Computed values

NbGa [Cmcm]; DFT-r2SCAN (remark: without LO-TO splitting); highest zone-center phonon 299 cm⁻¹
Ba2Rh [Fm-3m], on the lattice of Sr2Rh; optPBE-vdW (remark: without LO-TO splitting); highest zone-center phonon 93 cm⁻¹
Rh2PdAuNi4Ge4 [I4mm], -0.8% biaxial strain in the (001) plane; PET-OMAD-S (machine-learned potential) (remark: without LO-TO splitting); highest zone-center phonon 323 cm⁻¹
Na2SO4 [I-42m]; DFT-PBEsol (remark: without LO-TO splitting); highest zone-center phonon 1091 cm⁻¹; vs measured: Na2SO4 (thenardite, Fddd): highest zone-centre phonon 1154 cm⁻¹ (Raman spectroscopy)
Fr3At2IBr3Cl3 [Cm]; DFT-PBEsol (remark: without LO-TO splitting); highest zone-center phonon 239 cm⁻¹
V4InSnC2 [P-6m2]; DFT-r2SCAN (remark: without LO-TO splitting); highest zone-center phonon 662 cm⁻¹
Y5Zn [P4/mmm]; DFT-PBEsol (remark: without LO-TO splitting); highest zone-center phonon 147 cm⁻¹
TiNiCoAl [F-43m]; DFT-HSE06 (remark: doubtful: a missing or small moment may come from starting with too little spin, or none; without LO-TO splitting); highest zone-center phonon 337 cm⁻¹
KPS [P2_1/m]; SevenNet-0 (machine-learned potential) (remark: without LO-TO splitting); highest zone-center phonon 515 cm⁻¹
Ba2SrS3 [P-3m1]; rev-vdW-DF2 (remark: without LO-TO splitting); highest zone-center phonon 248 cm⁻¹
Ba2Cd2P2O [I4/mmm], on the lattice of Ba2Sr2P2O; DFT-HSE06 (remark: without LO-TO splitting); highest zone-center phonon 327 cm⁻¹
CsAuF6 [R-3]; DFT-PBEsol (remark: without LO-TO splitting); highest zone-center phonon 614 cm⁻¹; vs measured: highest zone-centre phonon 640 cm⁻¹ (powder, infrared absorption)
CdPbAs2 [I-42d]; DFT-r2SCAN (remark: without LO-TO splitting); highest zone-center phonon 199 cm⁻¹
Ag2CdGeS3Se [Cm]; DFT-PBEsol (remark: without LO-TO splitting); highest zone-center phonon 359 cm⁻¹
Pt2PdGa [Fmmm]; DFT-PBEsol (remark: without LO-TO splitting); highest zone-center phonon 238 cm⁻¹
LaYMo2N6 [Amm2], -2.25% biaxial strain in the (010) plane; DFT-PBEsol (remark: without LO-TO splitting); highest zone-center phonon 933 cm⁻¹